TaGaSeCl₄ [C2, No. 5], -1% strain applied along the [100] axis by rVV10 -> calculated band gap Eg 1.7 eV
aluminum thiophosphate (AlPS₄) [I4̄, No. 82], (001)-plane biaxial strain: +1.5% by OFR2 -> average volume per atom 22 A^3/atom; vs lab value: unstrained AlPS4 (P222): volume = 23.99 Å³/atom (diffraction)
Sn₃S₂Se₄ [P3m1, No. 156], +1% uniaxial deformation along [0001], cell otherwise fixed by r2SCAN+D3(BJ) -> minimum optical phonon frequency ω_min at the Γ point (imaginary modes negative) 18.32 1/cm
CaGa₂SiN₄ [I4̄2m, No. 121] by AM05 -> electron effective mass m* 0.23 m0
Ga5NP3As [R3m] by DFT-PBEsol -> isotropic shear modulus μ (Hill approximation) 46.30 GPa, Hill Young's modulus EH 118.2 GPa, elastic constant C11 150.0 GPa, elastic constant C12 63.07 GPa, elastic constant C13 45.44 GPa, elastic constant C33 184.3 GPa
Ca2InSbO6 [C2/m], -1.6% biaxial strain in the (100) plane by DFT-r2SCAN -> minimum optical phonon frequency ω_min at the Γ point (imaginary modes negative) 65.81 1/cm, mean electronic dielectric constant ε∞ 3.835, n_avg (long-wavelength limit, mean over directions) 1.958
cubic cesium potassium antimonide, (001)-plane biaxial strain: -2% by BEEF-vdW -> strain energy per atom 2.187 meV per atom, mean biaxial stress (tension positive) -0.398 GPa
ordered Mg₀.₆Zn₀.₄S₀.₆Se₀.₄ [R3m, No. 160], under 2 GPa by DFT-PBEsol -> static k value 8
nickel monoboride (NiB) [I4₁/amd, No. 141] by DFT-PBEsol -> B0 281 GPa
ZnPSe [Pmn2₁, No. 31], lattice fixed to that of CoPSe by DFT-r2SCAN -> electronic density of states near the Fermi level (within about 0.2 eV) 0.309 states/eV per atom, intraband plasma frequency ωp (isotropic average) 5.940 eV, mean ρ0 × λ over crystal directions 11.74 10⁻¹⁶ Ω m²
PdGeS₄ [P2/m, No. 10] by DFT-HSE06 -> calculated band gap Eg 1.0 eV
MoNbS2Se2 [P-6m2] by rVV10+SOC -> electronic density of states near the Fermi level (within about 0.2 eV) 0.596 states/eV per atom
Pt₂Pd₃ [I4/mmm, No. 139], (110)-plane biaxial strain: +1.5% by SevenNet-l3i5 (machine-learned potential) -> average volume per atom 16 A^3/atom
La₂Pt₂Zn [Immm, No. 71] by SevenNet-0 (machine-learned potential) (remark: doubtful: it relaxed to a cell whose proportions differ from the given one's by over 8%) -> average volume per atom 23 A^3/atom
TiNb3Mo2C3 [P3m1] by MACE-MPA-0 (machine-learned potential) -> B0 235 GPa
ordered Ta₀.₈Nb₀.₂W [P4/mmm, No. 123] by LDA (VWN) -> electronic density of states near the Fermi level (within about 0.2 eV) 0.689 states/eV per atom
Ga₃As₂Sb [P6₃mc, No. 186] by DFT-HSE06 -> calculated minimum vertical band gap 0.306 eV
Zn₂CdSe₃ [Cmc2₁, No. 36] by DFT-PBEsol -> calculated band gap Eg 1.0 eV
manganese hexafluorotitanate (MnTiF₆) [R3̄, No. 148] by PET-OMat-S (machine-learned potential) -> minimum optical phonon frequency ω_min at the Γ point (imaginary modes negative) 40.50 1/cm
Mg3Rh2CuIn3 [P-62m] by DFT-PBEsol -> elastic constant C33 129.8 GPa, elastic constant C44 45.71 GPa, Voigt-Reuss-Hill Poisson ratio ν_VRH 0.309, longitudinal sound velocity vl (polycrystalline) 4.599 km/s, speed of sound (shear waves, polycrystal) 2.419 km/s, Debye temperature from elastic constants 311.9 K
CaGe2Zn2 [I4/mmm], on the lattice of CaCu2Zn2 by r2SCAN+SOC -> electronic density of states near the Fermi level (within about 0.2 eV) 0.239 states/eV per atom
Mg₃Sc₄Cu [P4/mmm, No. 123] by SOGGA11 -> average volume per atom 23 A^3/atom
Ga₇Sb₅As₂ [R3m, No. 160], under 4 GPa by PET-OMAD-S+D3(BJ) (machine-learned potential) -> average volume per atom 24 A^3/atom
Sn₂CN₄ [Aea2, No. 41], -1.2% strain applied along the [001] axis by DFT-HSE06 -> calculated band gap Eg 3.0 eV